Computed values

GaCuK<sub>2</sub>F<sub>6</sub> (Fm-3m), at p = 3 GPa
functional: PBE+D3(BJ)
volume: 13.7 Å³/atom

Fe<sub>2</sub>K<sub>2</sub>Cs<sub>4</sub>O<sub>5</sub> (P4<sub>2</sub>/mnm)
functional: PBE+U
magnetic moment: 0.00 μB/atom

LiKTe (P4/nmm), (001) biaxial strain, ε = +1%
functional: SevenNet-l3i5 (machine-learned potential)
volume: 30.7 Å³/atom
measured: unstrained LiKTe (P4/nmm): volume = 30.12 Å³/atom (diffraction)

wurtzite AlSb, in the GaSb lattice
functional: MACE-MPA-0 (machine-learned potential)
shear modulus (Hill average): 24.32 GPa
Young's modulus (Hill average): 63.40 GPa
elastic constant C11: 88.02 GPa
elastic constant C12: 41.45 GPa
elastic constant C13: 32.77 GPa
elastic constant C33: 93.50 GPa
measured: unstrained AlSb (F-43m): shear modulus = 31.9 GPa; unstrained AlSb (zincblende, F-43m): Young's modulus = 79.4 GPa (isotropic polycrystal average)

rutile TiO2 (P42/mnm), +0.75% uniaxial strain along [001]
functional: DFT-PBEsol
lattice constant a: 4.579 Å
lattice constant c: 2.961 Å
density: 4.271 g/cm³
mean distance to the nearest neighbour: 1.948 Å
shortest distance from O to its first shell of neighbours: 1.948 Å
longest distance from O to its first shell of neighbours: 1.973 Å
measured: unstrained TiO2 (rutile, P42/mnm): a = 4.58, c = 2.95 Å, density = 4.3 g/cm³ (298 K)

Cs2TiF6 (P-3m1), -1.5% biaxial strain in the (0001) plane
functional: WC
calculated smallest direct gap: 5.027 eV

Cd2Zn6SeS5Te2 (Cmm2), +2% biaxial strain in the (001) plane
functional: Stillinger-Weber (force field)
volume: 24.1 Å³/atom

HfS<sub>2</sub>, free-standing 2D crystal
functional: rev-vdW-DF2
hole mass (harmonic mean over directions): 0.262 m_e

BiNiRe (F-43m)
functional: RPBE
elastic Debye temperature: 168.6 K

MoTaAs<sub>2</sub>Cl<sub>2</sub> (Cm), -2.4% uniaxial strain parallel to [001]
functional: PBE+D3(BJ)
volume: 18.2 Å³/atom

CuPtTa<sub>2</sub> (P4/mmm)
functional: EAM (force field)
remark: doubtful: it relaxed to a cell whose proportions differ from the given one's by over 8%
volume: 15.9 Å³/atom

Ti<sub>3</sub>NbO<sub>8</sub> (P2/m)
functional: DFT-PBE
lattice constant a: 4.705 Å
lattice constant b: 2.984 Å
lattice constant c: 9.420 Å
density: 4.577 g/cm³
mean distance to the nearest neighbour: 1.983 Å
β of the conventional cell: 90.57 °